Relaxed structures from a DFT study of Cd on Mo's site in MoTe2 (P63/mmc)

They can include metastable forms and reference structures, such as a clean host or a free molecule. Learned potentials proposed many of the starting structures, and made any amorphous part.

A periodic cell (CdMo17Te36, net moment 2 μB), relaxed in HSE06 with forces of up to 0.14 eV/Å left:
54
Lattice="10.6266 0 0 5.3133 9.2029 0 0 0 14.1809" pbc="T T T"
Te 1.935 0.878 1.732
Te 5.322 0.979 1.655
Te 10.578 4.317 1.72
Te 8.907 7.2 1.669
Te 12.368 7.194 1.674
Te 8.754 0.963 1.827
Te 3.506 4.069 1.84
Te 7.093 4.083 1.791
Te 5.313 7.154 1.779
Mo 3.682 1.926 3.542
Mo 6.905 2.006 3.543
Cd 10.813 2.168 3.542
Mo 5.333 5.122 3.542
Mo 8.793 5.305 3.541
Mo 12.368 5.291 3.542
Mo 7.187 8.042 3.542
Mo 14.085 8.046 3.542
Mo 10.647 8.201 3.542
Te 3.506 4.069 5.244
Te 8.753 0.964 5.257
Te 7.095 4.083 5.291
Te 5.313 7.152 5.307
Te 1.935 0.877 5.354
Te 5.321 0.977 5.429
Te 10.577 4.316 5.361
Te 8.907 7.197 5.415
Te 12.369 7.193 5.41
Te 3.538 2.044 8.861
Te 7.083 2.044 8.862
Te 10.623 2.043 8.859
Te 5.306 5.108 8.856
Te 8.846 5.109 8.864
Te 12.395 5.109 8.86
Te 7.077 8.175 8.864
Te 10.624 8.181 8.866
Te 14.168 8.18 8.859
Mo 1.771 1.025 10.632
Mo 5.315 1.029 10.633
Mo 8.859 1.026 10.632
Mo 3.543 4.092 10.632
Mo 7.079 4.093 10.633
Mo 10.627 4.092 10.631
Mo 5.311 7.154 10.631
Mo 8.855 7.159 10.632
Mo 12.402 7.159 10.631
Te 3.537 2.044 12.404
Te 7.084 2.044 12.405
Te 10.623 2.043 12.405
Te 5.306 5.108 12.408
Te 8.847 5.109 12.4
Te 12.395 5.109 12.402
Te 7.077 8.174 12.4
Te 10.626 8.177 12.398
Te 14.167 8.179 12.402

A periodic cell (CdMo17Te36, charge -1, net moment 1 μB), relaxed in HSE06 with forces of up to 0.20 eV/Å left:
54
Lattice="10.6266 0 0 5.3133 9.2029 0 0 0 14.1809" pbc="T T T"
Te 8.912 7.201 1.64
Te 1.926 0.838 1.691
Te 5.313 0.99 1.686
Te 10.557 4.353 1.676
Te 12.373 7.186 1.694
Te 3.518 4.08 1.825
Te 7.128 4.085 1.804
Te 5.321 7.175 1.812
Te 8.851 1.009 1.869
Mo 3.655 1.96 3.545
Mo 6.937 1.979 3.545
Cd 11.052 2.315 3.544
Mo 5.336 5.106 3.545
Mo 8.819 5.347 3.545
Mo 12.377 5.256 3.543
Mo 7.275 8.015 3.545
Mo 14.047 8.085 3.546
Mo 10.621 8.172 3.545
Te 8.85 1.009 5.222
Te 3.517 4.08 5.263
Te 7.128 4.084 5.286
Te 5.322 7.175 5.279
Te 1.926 0.839 5.397
Te 5.314 0.989 5.403
Te 10.555 4.351 5.412
Te 12.373 7.184 5.396
Te 8.912 7.201 5.451
Te 3.553 2.053 8.862
Te 7.098 2.05 8.861
Te 10.64 2.054 8.862
Te 5.321 5.117 8.857
Te 8.861 5.12 8.866
Te 12.411 5.119 8.86
Te 7.089 8.183 8.865
Te 10.637 8.19 8.871
Te 14.182 8.19 8.859
Mo 1.788 1.031 10.635
Mo 5.328 1.038 10.637
Mo 8.872 1.033 10.635
Mo 3.557 4.099 10.635
Mo 7.093 4.098 10.635
Mo 10.642 4.105 10.635
Mo 5.324 7.162 10.635
Mo 8.865 7.167 10.635
Mo 12.417 7.166 10.634
Te 7.1 2.05 12.411
Te 3.552 2.053 12.411
Te 10.64 2.054 12.409
Te 5.322 5.116 12.414
Te 8.86 5.118 12.405
Te 12.412 5.119 12.408
Te 7.091 8.182 12.406
Te 10.64 8.185 12.4
Te 14.181 8.188 12.409

A periodic cell (CdMo17Te36, charge +1, net moment 1 μB), relaxed in HSE06 with forces of up to 0.11 eV/Å left:
54
Lattice="10.6266 0 0 5.3133 9.2029 0 0 0 14.1809" pbc="T T T"
Te 8.926 7.199 1.644
Te 1.949 0.798 1.702
Te 5.331 0.988 1.661
Te 10.52 4.369 1.681
Te 12.369 7.19 1.671
Te 7.095 4.101 1.76
Te 5.332 7.149 1.756
Te 3.501 4.07 1.857
Te 8.891 1.036 2.004
Mo 3.663 1.904 3.542
Mo 6.909 2.063 3.542
Mo 5.364 5.136 3.54
Mo 8.734 5.34 3.542
Mo 12.329 5.284 3.546
Mo 7.221 7.961 3.539
Mo 14.103 8.014 3.536
Mo 10.656 8.209 3.542
Cd 11.139 2.362 3.567
Te 8.885 1.04 5.076
Te 3.506 4.071 5.229
Te 7.094 4.103 5.323
Te 5.328 7.15 5.321
Te 1.961 0.785 5.392
Te 5.33 0.986 5.423
Te 10.521 4.383 5.415
Te 8.925 7.2 5.438
Te 12.379 7.2 5.412
Te 7.099 2.049 8.867
Te 3.553 2.052 8.867
Te 10.637 2.051 8.863
Te 5.315 5.115 8.862
Te 8.854 5.119 8.873
Te 12.41 5.119 8.864
Te 7.087 8.178 8.873
Te 10.638 8.189 8.873
Te 14.181 8.192 8.866
Mo 1.783 1.033 10.637
Mo 5.33 1.036 10.637
Mo 8.876 1.036 10.636
Mo 3.554 4.099 10.637
Mo 7.089 4.098 10.637
Mo 10.64 4.1 10.635
Mo 5.321 7.16 10.638
Mo 8.868 7.167 10.637
Mo 12.416 7.167 10.636
Te 7.101 2.049 12.408
Te 3.552 2.051 12.408
Te 10.637 2.052 12.409
Te 5.315 5.113 12.412
Te 8.856 5.117 12.401
Te 12.409 5.118 12.406
Te 7.089 8.178 12.402
Te 10.64 8.185 12.4
Te 14.179 8.191 12.407

A periodic cell (CdMo17Te36, charge +2, net moment 2 μB), relaxed in DD-RSH-CAM:
54
Lattice="10.6266 0 0 5.3133 9.2029 0 0 0 14.1809" pbc="T T T"
Te 5.318 0.972 1.642
Te 8.925 7.197 1.6
Te 1.967 0.791 1.718
Te 10.517 4.379 1.709
Te 12.349 7.184 1.655
Te 3.504 4.071 1.838
Te 7.083 4.093 1.764
Te 5.318 7.153 1.761
Te 8.816 0.998 1.942
Mo 3.675 1.919 3.54
Mo 6.883 2.043 3.545
Cd 10.974 2.257 3.543
Mo 5.35 5.133 3.542
Mo 12.346 5.284 3.543
Mo 8.714 5.363 3.544
Mo 7.231 7.938 3.54
Mo 14.075 8.009 3.539
Mo 10.621 8.188 3.542
Te 8.812 1.004 5.143
Te 3.504 4.069 5.246
Te 7.084 4.094 5.322
Te 5.317 7.153 5.321
Te 1.965 0.791 5.36
Te 5.31 0.97 5.441
Te 10.518 4.381 5.38
Te 12.353 7.19 5.43
Te 8.923 7.199 5.483
Te 5.301 5.105 8.85
Te 3.535 2.043 8.861
Te 7.082 2.042 8.86
Te 10.619 2.041 8.852
Te 8.838 5.108 8.867
Te 12.392 5.108 8.859
Te 7.07 8.17 8.864
Te 10.623 8.182 8.867
Te 14.167 8.181 8.855
Mo 1.762 1.027 10.633
Mo 5.316 1.028 10.634
Mo 8.861 1.026 10.632
Mo 3.543 4.093 10.632
Mo 7.071 4.092 10.634
Mo 10.625 4.083 10.631
Mo 5.306 7.147 10.631
Mo 8.854 7.159 10.632
Mo 12.402 7.159 10.631
Te 3.535 2.042 12.405
Te 7.085 2.042 12.409
Te 10.619 2.04 12.412
Te 5.3 5.105 12.415
Te 8.84 5.106 12.399
Te 12.393 5.107 12.404
Te 7.071 8.168 12.398
Te 10.625 8.176 12.397
Te 14.165 8.179 12.405

A periodic cell (CdMo17Te36, charge +1, net moment 3 μB), relaxed in DD-RSH-CAM with forces of up to 0.12 eV/Å left:
54
Lattice="10.6266 0 0 5.3133 9.2029 0 0 0 14.1809" pbc="T T T"
Te 8.926 7.194 1.608
Te 1.971 0.793 1.699
Te 5.336 0.991 1.685
Te 10.521 4.376 1.7
Te 12.381 7.193 1.695
Te 3.507 4.07 1.834
Te 7.084 4.092 1.765
Te 5.322 7.156 1.765
Te 8.842 1.018 1.858
Mo 3.647 1.926 3.544
Mo 6.948 2.045 3.545
Cd 11.014 2.269 3.543
Mo 5.347 5.131 3.545
Mo 12.346 5.256 3.545
Mo 8.711 5.356 3.546
Mo 7.224 7.952 3.543
Mo 14.111 8.065 3.546
Mo 10.624 8.183 3.544
Te 8.841 1.019 5.231
Te 3.507 4.068 5.255
Te 7.085 4.091 5.324
Te 5.323 7.154 5.325
Te 1.969 0.793 5.388
Te 5.334 0.99 5.402
Te 10.521 4.376 5.39
Te 12.381 7.192 5.396
Te 8.925 7.196 5.481
Te 3.548 2.048 8.86
Te 7.093 2.049 8.861
Te 10.635 2.049 8.857
Te 5.311 5.111 8.856
Te 8.852 5.114 8.867
Te 12.404 5.116 8.859
Te 7.084 8.179 8.868
Te 10.636 8.189 8.868
Te 14.177 8.188 8.858
Mo 1.78 1.032 10.637
Mo 5.326 1.036 10.637
Mo 8.872 1.034 10.635
Mo 3.55 4.096 10.635
Mo 7.084 4.097 10.636
Mo 10.638 4.097 10.634
Mo 5.317 7.157 10.634
Mo 8.866 7.166 10.635
Mo 12.414 7.165 10.634
Te 3.547 2.048 12.412
Te 7.095 2.049 12.413
Te 10.634 2.05 12.413
Te 5.311 5.112 12.415
Te 8.854 5.113 12.402
Te 12.404 5.116 12.41
Te 7.085 8.177 12.403
Te 10.638 8.184 12.402
Te 14.176 8.186 12.409

A periodic cell (CdMo17Te36, net moment 2 μB), relaxed in DD-RSH-CAM with forces of up to 0.18 eV/Å left:
54
Lattice="10.6266 0 0 5.3133 9.2029 0 0 0 14.1809" pbc="T T T"
Te 8.897 7.181 1.648
Te 1.937 0.833 1.684
Te 5.322 0.987 1.682
Te 10.545 4.355 1.668
Te 12.369 7.189 1.692
Te 8.807 0.987 1.818
Te 3.493 4.07 1.829
Te 7.09 4.087 1.77
Te 5.317 7.154 1.771
Mo 3.647 1.927 3.543
Mo 6.959 2.027 3.54
Cd 10.883 2.22 3.545
Mo 5.332 5.117 3.542
Mo 8.755 5.311 3.545
Mo 12.349 5.252 3.541
Mo 7.21 8.014 3.538
Mo 14.092 8.069 3.542
Mo 10.623 8.181 3.542
Te 8.809 0.988 5.263
Te 3.493 4.07 5.254
Te 7.088 4.086 5.314
Te 5.318 7.155 5.311
Te 1.939 0.832 5.4
Te 5.327 0.985 5.402
Te 10.544 4.356 5.418
Te 8.893 7.187 5.435
Te 12.368 7.184 5.39
Te 3.538 2.042 8.856
Te 7.082 2.041 8.857
Te 10.625 2.043 8.857
Te 5.302 5.106 8.854
Te 8.843 5.109 8.859
Te 12.395 5.11 8.853
Te 7.074 8.172 8.86
Te 10.622 8.18 8.864
Te 14.165 8.181 8.855
Mo 1.774 1.022 10.633
Mo 5.313 1.029 10.633
Mo 8.859 1.026 10.632
Mo 3.539 4.089 10.632
Mo 7.078 4.09 10.632
Mo 10.626 4.096 10.631
Mo 5.309 7.154 10.633
Mo 8.85 7.156 10.632
Mo 12.403 7.156 10.631
Te 3.537 2.042 12.411
Te 7.083 2.041 12.409
Te 10.625 2.044 12.408
Te 5.303 5.105 12.411
Te 8.844 5.108 12.404
Te 12.394 5.109 12.409
Te 7.076 8.171 12.406
Te 10.624 8.175 12.4
Te 14.164 8.179 12.407

A periodic cell (CdMo17Te36, charge -1, net moment 3 μB), relaxed in DD-RSH-CAM:
54
Lattice="10.6266 0 0 5.3133 9.2029 0 0 0 14.1809" pbc="T T T"
Te 5.341 0.983 1.648
Te 1.94 0.889 1.695
Te 10.592 4.328 1.673
Te 8.902 7.199 1.692
Te 12.384 7.204 1.673
Te 8.772 0.963 1.809
Te 7.112 4.086 1.792
Te 5.326 7.159 1.78
Te 3.497 4.065 1.855
Mo 3.697 1.904 3.545
Mo 6.932 2.002 3.545
Cd 10.801 2.18 3.546
Mo 5.343 5.125 3.544
Mo 8.826 5.291 3.544
Mo 12.353 5.304 3.544
Mo 7.193 8.078 3.544
Mo 14.094 8.064 3.545
Mo 10.668 8.211 3.545
Te 3.498 4.065 5.233
Te 8.771 0.963 5.28
Te 7.113 4.087 5.297
Te 5.326 7.159 5.309
Te 1.94 0.887 5.395
Te 5.341 0.98 5.442
Te 10.592 4.328 5.416
Te 8.902 7.197 5.396
Te 12.384 7.201 5.416
Te 3.552 2.051 8.859
Te 7.096 2.051 8.86
Te 10.638 2.052 8.858
Te 5.319 5.116 8.854
Te 8.86 5.117 8.858
Te 12.408 5.117 8.855
Te 7.09 8.182 8.858
Te 10.634 8.187 8.864
Te 14.181 8.188 8.858
Mo 1.787 1.03 10.635
Mo 5.328 1.035 10.637
Mo 8.872 1.033 10.635
Mo 3.556 4.099 10.635
Mo 7.093 4.1 10.635
Mo 10.639 4.104 10.635
Mo 5.326 7.162 10.635
Mo 8.864 7.164 10.635
Mo 12.415 7.165 10.634
Te 3.551 2.05 12.414
Te 7.098 2.05 12.413
Te 10.638 2.051 12.412
Te 5.319 5.115 12.417
Te 8.86 5.116 12.412
Te 12.409 5.117 12.412
Te 7.091 8.181 12.412
Te 10.636 8.182 12.406
Te 14.18 8.186 12.41

A periodic cell (CdMo17Te36, charge -2, net moment 2 μB), relaxed in DD-RSH-CAM with forces of up to 0.13 eV/Å left:
54
Lattice="10.6266 0 0 5.3133 9.2029 0 0 0 14.1809" pbc="T T T"
Te 1.936 0.888 1.665
Te 5.332 0.989 1.668
Te 8.756 0.959 1.744
Te 10.582 4.3 1.679
Te 8.89 7.183 1.689
Te 12.377 7.189 1.683
Te 7.097 4.082 1.788
Te 5.312 7.172 1.788
Te 3.484 4.057 1.856
Mo 3.674 1.896 3.543
Mo 6.943 1.995 3.539
Cd 10.792 2.142 3.545
Mo 5.328 5.122 3.541
Mo 8.814 5.275 3.544
Mo 12.337 5.293 3.545
Mo 7.2 8.086 3.54
Mo 14.069 8.093 3.535
Mo 10.654 8.195 3.541
Te 3.486 4.058 5.232
Te 8.756 0.966 5.338
Te 7.097 4.08 5.292
Te 5.309 7.176 5.288
Te 1.933 0.889 5.405
Te 5.339 0.987 5.413
Te 10.584 4.311 5.416
Te 8.892 7.184 5.393
Te 12.385 7.199 5.397
Te 12.395 5.111 8.848
Te 14.166 8.183 8.848
Te 3.54 2.043 8.852
Te 7.083 2.042 8.852
Te 10.624 2.043 8.861
Te 5.307 5.111 8.857
Te 8.848 5.111 8.851
Te 7.078 8.176 8.852
Te 10.622 8.181 8.864
Mo 1.782 1.018 10.633
Mo 5.315 1.034 10.636
Mo 8.85 1.021 10.633
Mo 3.537 4.088 10.632
Mo 7.086 4.089 10.633
Mo 10.626 4.104 10.632
Mo 5.311 7.163 10.634
Mo 8.847 7.154 10.633
Mo 12.407 7.156 10.631
Te 3.538 2.043 12.418
Te 7.086 2.041 12.419
Te 10.624 2.044 12.405
Te 5.307 5.108 12.41
Te 8.848 5.109 12.414
Te 12.396 5.11 12.413
Te 7.08 8.175 12.416
Te 10.624 8.175 12.402
Te 14.165 8.181 12.416

A periodic cell (CdMo17Te36, charge -3, net moment 1 μB), relaxed in DD-RSH-CAM:
54
Lattice="10.6266 0 0 5.3133 9.2029 0 0 0 14.1809" pbc="T T T"
Te 1.918 0.904 1.685
Te 5.338 0.992 1.663
Te 10.602 4.316 1.665
Te 8.898 7.201 1.689
Te 12.387 7.208 1.68
Te 8.771 0.971 1.751
Te 7.128 4.075 1.813
Te 5.323 7.163 1.794
Te 3.492 4.061 1.858
Mo 3.705 1.895 3.546
Mo 6.953 1.962 3.54
Cd 10.759 2.165 3.546
Mo 5.342 5.116 3.545
Mo 8.862 5.293 3.545
Mo 12.347 5.311 3.544
Mo 7.207 8.073 3.544
Mo 14.07 8.086 3.548
Mo 10.649 8.221 3.544
Te 3.492 4.062 5.232
Te 8.771 0.972 5.337
Te 7.129 4.072 5.272
Te 5.324 7.162 5.298
Te 1.918 0.905 5.402
Te 5.346 0.991 5.425
Te 10.602 4.315 5.426
Te 8.899 7.199 5.4
Te 12.384 7.203 5.41
Te 7.097 2.047 8.847
Te 3.552 2.05 8.847
Te 8.862 5.12 8.845
Te 12.409 5.117 8.843
Te 7.091 8.184 8.844
Te 14.18 8.192 8.841
Te 10.639 2.052 8.872
Te 5.322 5.116 8.865
Te 10.634 8.188 8.873
Mo 1.806 1.017 10.634
Mo 8.854 1.022 10.635
Mo 5.327 1.051 10.639
Mo 3.542 4.09 10.635
Mo 7.111 4.089 10.635
Mo 10.639 4.127 10.636
Mo 5.326 7.181 10.635
Mo 8.849 7.157 10.635
Mo 12.43 7.157 10.632
Te 3.549 2.049 12.428
Te 7.101 2.046 12.429
Te 10.639 2.052 12.399
Te 5.322 5.115 12.405
Te 8.861 5.118 12.425
Te 12.411 5.118 12.423
Te 7.093 8.184 12.426
Te 10.637 8.18 12.397
Te 14.179 8.188 12.423

A periodic cell (CdMo17Te36, charge -4), relaxed in DD-RSH-CAM:
54
Lattice="10.6266 0 0 5.3133 9.2029 0 0 0 14.1809" pbc="T T T"
Te 1.925 0.914 1.693
Te 5.338 1.002 1.68
Te 10.616 4.299 1.683
Te 8.894 7.189 1.733
Te 12.398 7.204 1.695
Te 8.752 0.961 1.752
Te 3.502 4.064 1.841
Te 7.111 4.1 1.797
Te 5.332 7.161 1.795
Mo 3.686 1.935 3.547
Mo 6.94 2.019 3.539
Cd 10.735 2.126 3.549
Mo 5.325 5.117 3.544
Mo 8.859 5.248 3.544
Mo 12.371 5.287 3.542
Mo 7.181 8.104 3.545
Mo 14.098 8.063 3.549
Mo 10.66 8.209 3.545
Te 3.5 4.069 5.247
Te 8.753 0.957 5.336
Te 7.112 4.097 5.282
Te 5.334 7.157 5.304
Te 1.934 0.911 5.399
Te 5.346 1 5.407
Te 10.614 4.295 5.407
Te 8.895 7.188 5.356
Te 12.395 7.196 5.396
Te 7.099 2.047 8.843
Te 3.552 2.052 8.841
Te 8.863 5.121 8.839
Te 12.408 5.117 8.838
Te 7.093 8.18 8.836
Te 14.179 8.192 8.834
Te 10.639 2.054 8.878
Te 5.323 5.119 8.864
Te 10.635 8.189 8.877
Mo 1.815 1.01 10.632
Mo 8.847 1.018 10.634
Mo 5.326 1.061 10.639
Mo 3.537 4.088 10.635
Mo 7.116 4.088 10.635
Mo 10.637 4.139 10.638
Mo 5.326 7.187 10.635
Mo 8.843 7.152 10.635
Mo 12.436 7.15 10.632
Te 3.55 2.05 12.432
Te 7.102 2.047 12.435
Te 10.64 2.052 12.391
Te 5.324 5.117 12.405
Te 8.859 5.121 12.432
Te 12.411 5.118 12.429
Te 7.096 8.184 12.431
Te 10.638 8.183 12.393
Te 14.178 8.191 12.427

A periodic cell (CdMo17Te36, charge -2), relaxed in DD-RSH-CAM with forces of up to 0.13 eV/Å left:
54
Lattice="10.6266 0 0 5.3133 9.2029 0 0 0 14.1809" pbc="T T T"
Te 1.96 0.811 1.649
Te 8.892 7.183 1.642
Te 5.334 0.998 1.706
Te 10.538 4.364 1.657
Te 12.389 7.197 1.718
Te 8.868 1.024 1.821
Te 3.496 4.066 1.845
Te 7.094 4.078 1.781
Te 5.307 7.162 1.78
Mo 3.644 1.929 3.544
Mo 6.973 2.011 3.542
Cd 11.092 2.318 3.544
Mo 5.339 5.122 3.544
Mo 8.739 5.325 3.547
Mo 12.344 5.254 3.543
Mo 7.204 7.97 3.542
Mo 14.1 8.1 3.548
Mo 10.61 8.18 3.544
Te 3.496 4.064 5.242
Te 8.861 1.025 5.274
Te 7.093 4.076 5.306
Te 5.31 7.162 5.312
Te 1.956 0.812 5.428
Te 5.336 0.997 5.382
Te 10.538 4.364 5.44
Te 8.891 7.185 5.446
Te 12.386 7.194 5.371
Te 12.403 5.116 8.849
Te 14.174 8.192 8.845
Te 3.548 2.047 8.852
Te 7.092 2.042 8.851
Te 10.636 2.05 8.864
Te 5.312 5.113 8.861
Te 8.852 5.115 8.855
Te 7.082 8.178 8.857
Te 10.628 8.187 8.869
Mo 1.794 1.02 10.635
Mo 5.322 1.041 10.639
Mo 8.86 1.026 10.635
Mo 3.541 4.09 10.635
Mo 7.094 4.088 10.634
Mo 10.634 4.114 10.635
Mo 5.315 7.169 10.636
Mo 8.851 7.157 10.635
Mo 12.418 7.16 10.631
Te 3.546 2.047 12.423
Te 7.096 2.042 12.425
Te 10.635 2.051 12.406
Te 5.313 5.11 12.409
Te 8.852 5.113 12.413
Te 12.404 5.117 12.417
Te 7.084 8.177 12.416
Te 10.633 8.178 12.401
Te 14.171 8.189 12.421

A periodic cell (CdMo17Te36, charge -2), relaxed in DD-RSH-CAM with forces of up to 0.14 eV/Å left:
54
Lattice="10.6266 0 0 5.3133 9.2029 0 0 0 14.1809" pbc="T T T"
Te 1.938 0.86 1.658
Te 5.333 1.002 1.709
Te 10.573 4.323 1.657
Te 8.903 7.187 1.676
Te 12.39 7.194 1.711
Te 8.822 0.999 1.776
Te 3.497 4.065 1.833
Te 7.104 4.083 1.797
Te 5.316 7.173 1.796
Mo 3.625 1.935 3.546
Mo 6.975 2 3.542
Cd 10.93 2.23 3.543
Mo 5.32 5.114 3.545
Mo 12.343 5.243 3.543
Mo 8.819 5.291 3.545
Mo 7.216 8.056 3.543
Mo 14.081 8.103 3.548
Mo 10.642 8.193 3.544
Te 8.821 0.998 5.316
Te 3.497 4.065 5.256
Te 7.104 4.082 5.29
Te 5.318 7.172 5.295
Te 1.936 0.861 5.427
Te 5.338 1.001 5.38
Te 10.573 4.322 5.433
Te 8.904 7.186 5.412
Te 12.388 7.189 5.379
Te 14.176 8.19 8.846
Te 3.551 2.049 8.853
Te 7.094 2.047 8.851
Te 10.635 2.05 8.866
Te 5.316 5.115 8.861
Te 8.858 5.117 8.853
Te 12.405 5.118 8.851
Te 7.088 8.181 8.854
Te 10.634 8.188 8.867
Mo 1.794 1.022 10.635
Mo 5.326 1.041 10.637
Mo 8.858 1.025 10.635
Mo 3.545 4.092 10.635
Mo 7.098 4.091 10.635
Mo 10.636 4.114 10.635
Mo 5.32 7.171 10.635
Mo 8.857 7.16 10.635
Mo 12.42 7.163 10.633
Te 3.55 2.047 12.421
Te 7.096 2.046 12.424
Te 10.635 2.05 12.404
Te 5.317 5.113 12.409
Te 8.857 5.116 12.415
Te 12.407 5.118 12.416
Te 7.09 8.181 12.417
Te 10.637 8.182 12.404
Te 14.175 8.187 12.42

A periodic cell (CdMo17Te36), relaxed in DD-RSH-CAM:
54
Lattice="10.6266 0 0 5.3133 9.2029 0 0 0 14.1809" pbc="T T T"
Te 8.905 7.192 1.64
Te 1.954 0.784 1.675
Te 5.316 0.979 1.663
Te 10.511 4.38 1.66
Te 12.358 7.187 1.683
Te 7.092 4.087 1.767
Te 5.318 7.149 1.762
Te 3.511 4.075 1.852
Te 8.898 1.039 2.022
Mo 3.658 1.923 3.544
Mo 6.901 2.045 3.549
Cd 11.227 2.409 3.541
Mo 5.363 5.133 3.545
Mo 8.729 5.34 3.547
Mo 12.339 5.264 3.543
Mo 7.214 7.952 3.543
Mo 14.094 8.019 3.544
Mo 10.619 8.19 3.545
Te 8.892 1.043 5.071
Te 3.509 4.075 5.237
Te 7.093 4.09 5.326
Te 5.317 7.149 5.327
Te 1.95 0.784 5.409
Te 5.308 0.976 5.427
Te 10.514 4.376 5.432
Te 12.36 7.185 5.408
Te 8.904 7.193 5.45
Te 3.545 2.048 8.86
Te 7.091 2.043 8.861
Te 10.631 2.048 8.856
Te 5.309 5.11 8.851
Te 8.848 5.113 8.865
Te 12.402 5.113 8.856
Te 7.079 8.175 8.865
Te 10.628 8.184 8.866
Te 14.173 8.188 8.857
Mo 1.776 1.029 10.636
Mo 5.321 1.031 10.637
Mo 8.87 1.032 10.634
Mo 3.549 4.095 10.635
Mo 7.081 4.094 10.635
Mo 10.633 4.096 10.634
Mo 5.314 7.154 10.635
Mo 8.859 7.162 10.634
Mo 12.408 7.162 10.633
Te 3.544 2.047 12.413
Te 7.094 2.043 12.411
Te 10.63 2.047 12.413
Te 5.309 5.109 12.418
Te 8.848 5.111 12.404
Te 12.402 5.114 12.41
Te 7.08 8.173 12.404
Te 10.631 8.178 12.403
Te 14.171 8.186 12.409

A periodic cell (CdMo17Te36), relaxed in DD-RSH-CAM with forces of up to 0.15 eV/Å left:
54
Lattice="10.6266 0 0 5.3133 9.2029 0 0 0 14.1809" pbc="T T T"
Te 5.321 0.974 1.634
Te 12.358 7.189 1.647
Te 1.935 0.805 1.681
Te 10.52 4.354 1.666
Te 8.919 7.2 1.656
Te 3.49 4.064 1.847
Te 7.099 4.091 1.788
Te 5.321 7.155 1.782
Te 8.866 1.024 1.993
Mo 3.679 1.894 3.543
Mo 6.889 2.016 3.544
Cd 11.18 2.383 3.544
Mo 5.338 5.122 3.545
Mo 8.807 5.337 3.546
Mo 12.329 5.301 3.546
Mo 7.242 8.024 3.543
Mo 14.056 8.019 3.546
Mo 10.651 8.203 3.545
Te 8.864 1.025 5.098
Te 3.491 4.062 5.243
Te 7.1 4.09 5.301
Te 5.322 7.154 5.308
Te 1.936 0.803 5.408
Te 10.521 4.352 5.423
Te 8.918 7.202 5.433
Te 12.36 7.19 5.444
Te 5.32 0.973 5.454
Te 3.545 2.049 8.861
Te 7.092 2.045 8.86
Te 10.631 2.048 8.856
Te 5.311 5.111 8.851
Te 8.849 5.114 8.865
Te 12.403 5.114 8.857
Te 7.081 8.175 8.866
Te 10.629 8.184 8.868
Te 14.174 8.188 8.858
Mo 1.777 1.029 10.635
Mo 5.322 1.032 10.636
Mo 8.868 1.031 10.635
Mo 3.55 4.096 10.635
Mo 7.081 4.094 10.635
Mo 10.634 4.096 10.634
Mo 5.314 7.154 10.635
Mo 8.859 7.162 10.635
Mo 12.409 7.162 10.634
Te 3.545 2.048 12.412
Te 7.094 2.045 12.412
Te 10.63 2.048 12.413
Te 5.311 5.11 12.419
Te 8.849 5.112 12.404
Te 12.403 5.113 12.409
Te 7.082 8.174 12.404
Te 10.631 8.18 12.402
Te 14.174 8.186 12.41

A periodic cell (CdMo17Te36, net moment 4 μB), relaxed in DD-RSH-CAM with forces of up to 0.13 eV/Å left:
54
Lattice="10.6266 0 0 5.3133 9.2029 0 0 0 14.1809" pbc="T T T"
Te 5.324 0.978 1.644
Te 1.941 0.872 1.715
Te 10.576 4.329 1.705
Te 8.907 7.2 1.66
Te 12.367 7.196 1.665
Te 8.753 0.96 1.816
Te 3.503 4.068 1.839
Te 7.094 4.083 1.787
Te 5.313 7.155 1.775
Mo 3.684 1.919 3.542
Mo 6.905 2.002 3.542
Cd 10.815 2.17 3.542
Mo 5.332 5.123 3.542
Mo 8.794 5.308 3.541
Mo 12.363 5.293 3.542
Mo 7.19 8.044 3.542
Mo 14.081 8.046 3.543
Mo 10.648 8.199 3.542
Te 3.503 4.068 5.245
Te 8.752 0.961 5.268
Te 7.096 4.083 5.296
Te 5.313 7.153 5.31
Te 1.941 0.872 5.37
Te 5.323 0.975 5.44
Te 10.576 4.327 5.378
Te 8.908 7.198 5.424
Te 12.368 7.194 5.419
Te 3.538 2.044 8.857
Te 7.083 2.044 8.858
Te 10.623 2.043 8.854
Te 5.306 5.107 8.851
Te 8.846 5.109 8.86
Te 12.395 5.109 8.856
Te 7.076 8.175 8.86
Te 10.624 8.181 8.863
Te 14.167 8.18 8.855
Mo 1.771 1.025 10.632
Mo 5.316 1.03 10.634
Mo 8.859 1.026 10.632
Mo 3.543 4.092 10.632
Mo 7.079 4.093 10.633
Mo 10.627 4.092 10.631
Mo 5.311 7.153 10.631
Mo 8.854 7.159 10.632
Mo 12.403 7.159 10.631
Te 3.537 2.043 12.408
Te 7.085 2.044 12.409
Te 10.623 2.043 12.409
Te 5.305 5.108 12.413
Te 8.847 5.108 12.404
Te 12.395 5.109 12.406
Te 7.077 8.174 12.404
Te 10.626 8.177 12.401
Te 14.167 8.178 12.406
